{"formula": "PbTe", "sg": "Cmcm", "xc": "PBEsol", "average volume per atom [Å³/atom]": 34, "experiment": "PbTe (Fm-3m): volume 33.90 Å³/atom (diffraction)"}
{"formula": "InGaMgO4", "sg": "R3m", "xc": "PET-OMat-S (machine-learned potential)", "average volume per atom [Å³/atom]": 12}
{"formula": "MgLa2", "sg": "I4/mmm", "xc": "SevenNet-0 (machine-learned potential)", "remark": "doubtful: it relaxed to a cell whose proportions differ from the given one's by over 8%", "average volume per atom [Å³/atom]": 33}
{"formula": "Ni12AlSi3", "sg": "P4/mmm", "case": "uniaxial strain ∥ [001]: +4.5%", "xc": "PBEsol", "average volume per atom [Å³/atom]": 11}
{"formula": "SrCu2O2", "sg": "I41/amd", "xc": "PBEsol", "average volume per atom [Å³/atom]": 14}
{"formula": "ilmenite CdTiO3", "sg": "R-3", "case": "pressurized to 8 GPa", "xc": "PBEsol", "average volume per atom [Å³/atom]": 11, "experiment": "CdTiO3 (R-3) at ambient pressure: volume 11.85 Å³/atom (diffraction)"}
{"formula": "InSeBr", "sg": "P3m1", "xc": "r²SCAN+D3(BJ)", "average volume per atom [Å³/atom]": 28}
{"formula": "Hf3Sn", "sg": "Cmcm", "xc": "PET-MAD-S 1.6 (machine-learned potential)", "average volume per atom [Å³/atom]": 21}
{"formula": "Al8N4AsP3", "sg": "Cm", "case": "uniaxial strain ∥ [010]: +2.25%", "xc": "r²SCAN", "average volume per atom [Å³/atom]": 15}
{"formula": "Pb2H7NS", "sg": "Cc", "xc": "r²SCAN+rVV10", "average volume per atom [Å³/atom]": 15}
{"formula": "Fe6GaIn", "sg": "P4/mmm", "xc": "r²SCAN", "average volume per atom [Å³/atom]": 13}
{"formula": "Pd8Sn2Bi", "sg": "C2/m", "case": "uniaxial strain ∥ [100]: +0.8%", "xc": "PET-OMAD-S (machine-learned potential)", "average volume per atom [Å³/atom]": 17}
{"formula": "UPS", "sg": "P4/nmm", "xc": "PBEsol", "average volume per atom [Å³/atom]": 18, "experiment": "volume 19.34 Å³/atom (diffraction)"}
{"formula": "Zr4N2O5", "sg": "I4cm", "xc": "r²SCAN+rVV10", "average volume per atom [Å³/atom]": 12}
{"formula": "Cu2CdPbS3Te", "sg": "Cm", "xc": "r²SCAN", "average volume per atom [Å³/atom]": 24}
{"formula": "Pb2GeS4", "sg": "P21/m", "xc": "r²SCAN", "average volume per atom [Å³/atom]": 25, "experiment": "Pb2GeS4 (P21/c): volume 25.22 Å³/atom (diffraction)"}
{"formula": "In5GaNAs5", "sg": "Cm", "case": "pressurized to 2 GPa", "xc": "PET-OMat-S (machine-learned potential)", "average volume per atom [Å³/atom]": 25}
{"formula": "B2 FeSi", "case": "+0.5% (111) biaxial strain", "xc": "vdW-DF3-opt2", "average volume per atom [Å³/atom]": 10}
{"formula": "Co2Pt3Ni3", "sg": "Cm", "xc": "HSE06", "average volume per atom [Å³/atom]": 13}
{"formula": "Mg3HgZn4Se8", "sg": "P3m1", "xc": "PBEsol", "average volume per atom [Å³/atom]": 25}
{"formula": "Fr2KInCl6", "sg": "Fm-3m", "xc": "HSE06", "average volume per atom [Å³/atom]": 34}
{"formula": "hexagonal GaP", "case": "pressurized to 4 GPa", "xc": "PET-OMAD-S+D3(BJ) (machine-learned potential)", "average volume per atom [Å³/atom]": 19, "experiment": "GaP (F-43m) at ambient pressure: volume 20.24 Å³/atom (diffraction)"}
{"formula": "As2TeSeBr2", "sg": "P1", "xc": "rVV10", "average volume per atom [Å³/atom]": 29}
{"formula": "FeMnCo2Ni8", "sg": "P-31m", "xc": "MACE-MPA-0 (machine-learned potential)", "average volume per atom [Å³/atom]": 11}
{"formula": "Ag5GaAs", "sg": "P4/mmm", "xc": "PBEsol", "average volume per atom [Å³/atom]": 18}
{"formula": "Ag2PtI3Br", "sg": "Amm2", "xc": "PBEsol", "average volume per atom [Å³/atom]": 29}
{"formula": "W2N", "sg": "P42/mnm", "xc": "r²SCAN", "average volume per atom [Å³/atom]": 12}
{"formula": "In4NPAs2", "sg": "P-4m2", "xc": "AM05", "average volume per atom [Å³/atom]": 24}
{"formula": "TiAlCu3", "sg": "R-3m", "case": "R-3m-type order, 57% pairs of dissimilar atoms", "xc": "r²SCAN", "average volume per atom [Å³/atom]": 13}
{"formula": "Rb3KCu2Sb2", "sg": "Pm", "xc": "PET-OMAD-S (machine-learned potential)", "average volume per atom [Å³/atom]": 34}
{"formula": "C26H10F2N4S2", "sg": "P-1", "case": "pressurized to 3 GPa", "xc": "r²SCAN+D3(BJ)", "remark": "doubtful: the cell isn't fully relaxed", "average volume per atom [Å³/atom]": 10, "experiment": "C26H10F2N4S2 (P-1) at ambient pressure: volume 11.63 Å³/atom (298 K, diffraction)"}
{"formula": "PbSrTi2O6", "sg": "P4/mmm", "xc": "r²SCAN", "average volume per atom [Å³/atom]": 12}